Calculated properties

Experiment gives SnTe (Fm-3m) a Poisson's ratio of 0.267 (isotropic average of measured elastic constants), a longitudinal speed of sound of 3.25 km/s (ultrasonic pulse echo) and a transverse speed of sound of 1838 m/s. Experiment gives SnTe (cubic NaCl, Fm-3m) a Debye temperature of 175 K (calorimetric, three-dimensional Debye fit, 50 K to room temperature). At the PET-OMAD-S (machine-learned potential) level, rhombohedral tin telluride (SnTe) (space group R3m) shows an elastic stiffness coefficient c44 of 42.94 GPa, a νH of 0.286, a longitudinal acoustic velocity (polycrystalline average) of 3.308 km/s, a vt (polycrystal) of 1.811 km/s and a θD^el of 191.5 K.

At the GGA-PBEsol level, rhombohedral RbO₃Cl (space group R3m) shows a me* of 1.22 m0.